DFT results

trigonal LuIn$_{6}$GaN$_{8}$ (space group No. 156) was studied in PBEsol, where its K$_{0}$ equals 138 GPa.
Within LDA, monoclinic ordered In$_{0.5}$Ga$_{0.5}$As (space group No. 8) is found to have a volume of 24.8 Å³ per atom.
Within rev-vdW-DF2, orthorhombic arsenic(III) selenide (As$_{2}$Se$_{3}$) (space group No. 62) is found to have a calculated minimum direct energy gap of 0.548 eV. In the lab, As2Se3 (phase not stated) shows a smallest direct gap of 2.0 eV (single crystal, 300 K, optical absorption).
ScMo5 (space group P4/mmm) was studied in r2SCAN, where its ab-plane electron-phonon resistivity at 300 K equals 11.17 μΩ-cm, its e-ph resistivity at 300 K (I ∥ c) equals 30.88 μΩ-cm, its λ$_{ep}$ equals 0.396 and its conduction-electron mean free path at 300 K equals 7.473 nm.
Within DD-r2SCANH, NaAl2S3I (space group Cm) (-0.75% biaxial strain in the (001) plane) is found to have a calculated minimum direct energy gap of 4.637 eV.
Within PBEsol, monoclinic Gd$_{3}$RbTl$_{2}$S$_{6}$ (space group No. 12) (remark: doubtful) is found to have an electron effective mass of 3.21 mₑ.
Within HISS, TiCoAl (space group I4mm) (-0.5% uniaxial strain along [001]) is found to have a near-Fermi-level density of states (DOS, window half-width ≈ 0.2 eV) of 0.524 states/eV per atom and an average band velocity magnitude at E$_{F}$ of 3.341 10⁵ m/s.
V2MoIr (space group Fm-3m) was studied in optB86b-vdW, where its formation energy per atom equals -0.35 eV per atom.
Within PBEsol, tetragonal AgNi$_{2}$Ga (space group No. 123) (in the PdNi$_{2}$Ga lattice) (remark: without LO-TO splitting) is found to have a top zone-centre optical mode of 271 cm-1.
tetragonal Ca$_{4}$AsPO (space group No. 107) was studied in AM05, where its electron effective mass equals 0.27 mₑ.
Within r2SCAN, tetragonal BaAu$_{2}$O$_{4}$ (space group No. 88) (under uniaxial strain of +2.4% in the [001] direction) is found to have a volume of 15.4 Å³ per atom. Experiment gives unstrained BaAu2O4 (I41/a) a volume of 15.14 Å³/atom (diffraction).
Within rVV10, HfTeSe (space group C2/m) (-0.75% biaxial strain in the (100) plane) is found to have a near-Fermi-level density of states (DOS, window half-width ≈ 0.2 eV) of 0.134 states/eV per atom, an elastic strain energy of 1.055 meV atom⁻¹ and a mean in-plane normal stress in the tension-positive convention of -0.742 GPa.
Li6Br2ICl3 (space group P1) was studied in PET-OMat-S+D3(BJ) (machine-learned potential), where its Hill shear modulus equals 6.83 GPa, its Young's modulus E in the Hill approximation equals 18.74 GPa, its highest phonon frequency at q = 0 for the cell used in the calculation equals 404.3 cm-1, its ΔH$_{mix}$ relative to Li$_{3}$BrI$_{2}$ (Imm2) and Li$_{3}$BrCl$_{2}$ (Imm2) equals 8.337 meV atom⁻¹, its ν$_{VRH}$ equals 0.372 and its polycrystalline longitudinal sound velocity equals 3.554 km/s.
tetragonal Sr$_{3}$ZnN$_{2}$O (space group No. 123) was studied in HSE06, where its formation energy per atom equals -1.18 eV per atom.
Within r2SCAN, Ta2Mn3Be (space group R-3m) is found to have a mass density of 11.90 g/cc, a mean nearest-neighbour distance of 2.492 Å, a cell parameter a of 4.702 Å, a c-axis length of 11.71 Å and a mean bond length between the Mn site and its 6 nearest neighbours of 2.360 Å.
monoclinic TiCu$_{2}$Al (space group No. 10) was studied in EAM (force field), where its min. optical phonon freq. at Γ (imag. as negative) equals 65.79 cm-1.
tetragonal Ga$_{2}$AlP$_{2}$Bi (space group No. 119) was studied in PBEsol, where its formation energy per atom equals -0.21 eV per atom.
Within r2SCAN+SOC, Ba2Pd2TeSe (space group C2/m) (remark: doubtful: it includes the strain energy of another functional's geometry) is found to have a ΔH$_{mix}$ relative to BaPdTe (P63/mmc) and BaPdSe (P63/mmc) of 9.356 meV atom⁻¹.
Within GW (G0W0 from PBEsol), SrMg2As2 (space group P-3m1) (+3% uniaxial strain along [0001]) is found to have a calculated minimum direct energy gap of 2.206 eV.
trigonal RbSrRhF$_{6}$ (space group No. 149) was studied in HSE06, where its formation energy per atom equals -2.77 eV per atom.
cubic VRuIrGa (space group No. 216) was studied in r2SCAN, where its calculated electronic band gap equals 0.00 eV.
tetragonal ordered Cd$_{0.8}$Hg$_{0.2}$S$_{0.8}$Te$_{0.2}$ (space group No. 119) was studied in PET-MAD-S 1.6 (machine-learned potential), where its min. optical phonon freq. at Γ (imag. as negative) equals 26.44 cm-1, its mean κ$_{lat}$ (T = 300 K) equals 1.669 W/mK, its lattice thermal conductivity κ$_{⊥}$ (normal to c) at 300 K equals 2.005 W/mK and its mean κ$_{lat}$ of the monoisotopic crystal at T = 300 K equals 1.690 W/mK.
Within r2SCAN, delafossite ScCuO$_{2}$ (space group No. 166) (uniaxial [1$\bar{1}$00] strain of -2.4%, laterally clamped) is found to have a mean nearest-neighbour distance of 1.883 Å, a shortest O nearest-neighbour distance of 1.815 Å and a maximum distance from O to its first-shell neighbors of 1.815 Å.
CSi3 (space group P-4m2) was studied in HSE06, where its calculated electronic band gap equals 0.00 eV.